According to r²SCAN, SnPtO4 (P2/m) has a directional harmonic mean hole mass ⟨1/mh*⟩⁻¹ of 1.626 m0, a GH of 91.73 GPa, an E_VRH of 240.1 GPa, a polycrystalline Poisson's ratio ν (Hill average) of 0.309 and a polycrystalline longitudinal sound velocity of 6.054 km/s. At the r²SCAN level, Sc4BS3 (Cmmm) shows an electron-phonon interaction constant lambda of 0.216 and a 300 K electron mean free path of 11.84 nm. At the rSCAN level, Ga₂Al₂N₃P (#8) (remark: doubtful: it includes the strain energy of another functional's geometry) shows a ΔHf of -0.77 eV atom⁻¹. According to PBEsol, La₂O₂Se (#164) (under an applied pressure of 1 GPa) has a V/N of 19.9 A^3/atom. When La2O2Se (P-3m1) at ambient pressure is measured, the volume is 20.44 Å³/atom (diffraction). According to PBEsol+SOC, In3Al3Sb2As4 (P3m1) (at 2 GPa) (remark: doubtful: the gap is so narrow that the bands may be crossed or inverted) has a calculated Eg^dir of 0.024 eV. According to PBEsol, GeSnSeTe (#166) has a lowest zone-center optical phonon frequency (negative if imaginary) of -57.32 cm^-1. According to SOGGA, Mg2Hg2Se3Te (R3m) has a V/N of 28.8 A^3/atom. At the PET-OMat-S (machine-learned potential) level, YHfAg₄ (#65) shows a GH of 30.23 GPa, an E_VRH of 81.51 GPa, a polycrystalline Poisson's ratio ν (Hill average) of 0.348, a polycrystalline longitudinal sound velocity of 3.679 km/s, a polycrystalline shear wave velocity of 1.775 km/s and a θD from elastic constants of 218.3 K. At the PBEsol level, cubic Cu₃N ((110)-plane biaxial strain: +2.4%, cell clamped out of plane) (remark: doubtful: the gap is so narrow that the bands may be crossed or inverted) shows a calculated Eg^dir of 0.664 eV. When Cu3N (Pm-3m) is measured, the smallest direct gap is 1.79 eV (direct Tauc gap, N-rich film sputtered in pure N2 at 3.5 Pa, surface oxidised, transmission). According to r²SCAN+D3(BJ), LuNbO4 (F-43m) (remark: without LO-TO splitting) has a maximum zone-center phonon frequency (no LO-TO splitting) of 972 cm^-1. At the PBEsol level, LiZn₂GaO₄ (#121) shows an elastic stiffness constant C13 of 106.3 GPa, an elastic stiffness constant C33 of 151.6 GPa, an elastic stiffness constant C44 of 71.63 GPa, a polycrystalline Poisson's ratio ν (Hill average) of 0.338, a polycrystalline longitudinal sound velocity of 5.903 km/s and a polycrystalline shear wave velocity of 2.923 km/s. At the PET-OMat-S (machine-learned potential) level, ZnGeN₂ (#122) shows a bulk modulus K of 158 GPa.